## cubic Ti12AlIn3N4 [Im-3m]
MACE-MPA-0 (machine-learned potential) results
ΔE_f: -0.94 eV/atom

## B27 FeB
DFT (PBE) results
magnetic moment per atom: 0.59 Bohr magnetons per atom
observed: saturation moment per atom = 0.56 μB (extrapolated to 0 K)

## Mo3B2 [P4/mbm], (100) surface, 6.0 Å film
DFT (PBE) results
vacuum work function: 4.51 eV

## 2H-WS2 [P63/mmc], Ga substituting for W, under +4.5% of biaxial strain in the (0001) plane, 1 in 8
optB88-vdW results
remark: doubtful
calculated widest gap in the density of states around E_F: 0.363 eV
observed: WS2 (layered van der Waals crystal, P63/mmc): band gap = 1.4 eV (300 K, ionic liquid-gated ambipolar transistor transfer curves)

## orthorhombic ZnBi [Pbca]
DFT (PBE) results
average DOS within approximately ±0.4 eV of the Fermi level: 0.175 states/eV per atom

## tetragonal MgZrRuIn(110) surface [P4mm], 9.3 Å thick film
DFT (PBEsol) results
mean distance to the closest neighbouring atom: 2.731 Å
slab thickness between the outermost nuclei: 7.224 Å
min. internuclear distance: 2.509 Å

## orthorhombic Au3Bi(100) surface [Pmmn], 4.6 Å thick film
MACE-MPA-0 (machine-learned potential) results
surface energy: 0.65 J/m²

## rhombohedral HfSiC2 [R3m]
DFT (PBE) results
remark: doubtful
average high-frequency dielectric constant: 11.88
directionally averaged long-wavelength refractive index: 3.446

## HfZrGe2O8 [P2]
r2SCAN meta-GGA results
remark: doubtful: it includes the strain energy of another functional's geometry
ΔE_f: -2.72 eV/atom

## monoclinic Fe2SSe [P21/m], free-standing 2D crystal, 1-layer-thick film
DFT-LDA results
remark: doubtful: it includes the strain energy of another functional's geometry
ΔE_f: -0.49 eV/atom

## monoclinic MgCdSn2Si4O12 [C2]
r2SCAN+D3(BJ) results
remark: doubtful: it includes the strain energy of another functional's geometry
alloy formation enthalpy from the C2/c parent compounds CdSnSi2O6 and MgSnSi2O6: 7.631 meV per atom

## monoclinic ZrTiSiGe(001) surface [P21/m], 13.6 Å thick film
DFT (PBE) results
average DOS within approximately ±0.2 eV of the Fermi level: 0.701 states/eV per atom

## rhombohedral InGaSe2 [R3m], free-standing 2D crystal, number of layers: 3
DFT-LDA results
cleavage energy E_cl: 0.18 J/m²

## monoclinic TiPdSi2(010) surface [P21/m], 7.0 Å thick film
PW91 results
remark: doubtful: it includes the strain energy of another functional's geometry
surface energy: 1.38 J/m²

## tetragonal Zn2TeSe [P-4m2], Cl replacing Se (ClSe), 1/8 substitution
DFT (PBEsol) results
remark: doubtful
substitution energy E_sub: 1.11 eV

## BaSr [Pm-3m]
DFT (PBEsol) results
V/N: 55.0 A^3/atom

## TiGe2O6 [C222]
rigid-ion Morse (force field) results
V/N: 17.8 A^3/atom

## monoclinic InGaZnO4 [Cm]
DFT-LDA results
V/N: 11.4 A^3/atom

## monoclinic WMo2S3Se3 [Cm], free-standing 2D crystal, 1-layer-thick film
rev-vdW-DF2 results
remark: doubtful
EA: 3.84 eV

## rhombohedral Sc2ZnO4 [R3m]
DFT (PBEsol) results
cell length a: 3.359 Å
lattice constant c: 25.98 Å

## zinc-blende GaSb
rSCAN results
remark: doubtful: it includes the strain energy of another functional's geometry
ΔE_f: -0.23 eV/atom
observed: formation enthalpy = -43.9 kJ/mol (zincblende, 300 K)

## Li2ZnGe [F-43m], In substituting for Zn, 1 in 8
rev-vdW-DF2 results
remark: doubtful
average DOS within approximately ±0.4 eV of the Fermi level: 0.159 states/eV per atom

## rhombohedral GaAlNP [R3m]
DFT (PBE) results
arithmetic mean of the Voigt and Reuss shear moduli: 45.37 GPa
modulus of elasticity (Hill average): 118.3 GPa
elastic stiffness constant C11: 152.2 GPa
elastic stiffness constant C12: 71.98 GPa
elastic stiffness constant C13: 59.77 GPa
elastic stiffness constant C33: 228.2 GPa

## Al3NP2 [P3m1], (11-20) surface, 7.2 Å film
PBE+D2 results
calculated band gap: 1.58 eV

## orthorhombic CdZnO2 [Cmmm]
PBE+D3 results
V/N: 15.1 A^3/atom

## hexagonal Mn3Sn(0001) surface [P63/mmc], 8.6 Å thick film
r2SCAN meta-GGA results
remark: doubtful
vacuum work function: 4.16 eV

## rhombohedral MnS [R-3m], neutral S-site vacancy (VS), supercell of 28 atoms
DFT (PBEsol) results
average nearest-neighbor outward relaxation at the defect site: -0.281 Å
displacement d_max of the most displaced host atom: 0.757 Å

## hexagonal BaVSe3 [P63/mmc]
PET-OMat-S (machine-learned potential) results
V/N: 25.6 A^3/atom
observed: volume = 24.87 Å³/atom (diffraction)

## monoclinic RuCoSi2(100) surface [P21], 9.2 Å thick film
DFT-LDA results
magnetic moment per atom: 0.00 Bohr magnetons per atom

## rhombohedral CoNi2TeO6 [R3], neutral Ni-on-Te antisite defect (NiTe), supercell of 40 atoms
DFT (PBE) results
remark: doubtful
average nearest-neighbor outward relaxation at the defect site: -0.019 Å
displacement d_max of the most displaced host atom: 0.278 Å

## HfTi3O8 [Immm], V substituting for Ti (site 1 of 2), 1 in 9
r2SCAN meta-GGA results
cell length a: 6.044 Å
b lattice parameter: 6.555 Å
lattice constant c: 6.594 Å
avg. dopant–NN distance (6 neighbors): 1.950 Å
atomic volume change ΔΩ/Ω_0: -0.490 %

## C15 CaPt2, Hf replacing Ca (HfCa), 1/8 substitution
DFT (PBE) results
cell length a: 7.681 Å
avg. dopant–NN distance (16 neighbors): 3.177 Å
atomic volume change ΔΩ/Ω_0: -1.101 %